First-principles data

Task: estimate the r²SCAN result for ScInO3 (R3c).
Answer: volume 12.3 Å³/atom

Q: What does r2SCAN+rVV10 give for GaInSe3 (#160)?
A: The volume is 25.5 Å³/atom.

Q: What does PET-MAD-S 1.6 (machine-learned potential) give for Al6SbPAs4 (#8)?
A: The volume is 23.5 Å³/atom.

Q: What does GGA-PBEsol give for Ni4Pd8Pt3Co (#160)?
A: The volume is 13.5 Å³/atom.

Task: estimate the GGA-PBE result for AlIn3P4 (P-43m).
Answer: volume 24.9 Å³/atom

Q: What does PET-OMAD-S (machine-learned potential) give for AlRu2Ti (#123)?
A: The volume is 13.6 Å³/atom.

Task: estimate the PET-MAD-S 1.6 (machine-learned potential) result for cubic K2SiF6 (Fm-3m).
Answer: volume 14.5 Å³/atom
In experiments on K2SiF6 (Fm-3m), the volume is 14.99 Å³/atom (diffraction).

Task: estimate the SevenNet-0 (machine-learned potential) result for wurtzite mercury(II) telluride (#186).
Answer: volume 37.0 Å³/atom
When HgTe (F-43m) is measured, the volume is 33.85 Å³/atom (diffraction).

Q: What does PBE+D3(BJ) give for TiF4 (I4/mmm)?
A: The volume is 12.7 Å³/atom.

Task: estimate the PET-OMAD-S (machine-learned potential) result for In2SbAs (#115).
Answer: volume 31.4 Å³/atom

Q: What does GGA-PBE give for TaLi2SbO6 (#148)?
A: The volume is 10.8 Å³/atom.

Task: estimate the PET-MAD-S 1.6 (machine-learned potential) result for Ge2Si (#119).
Answer: volume 21.9 Å³/atom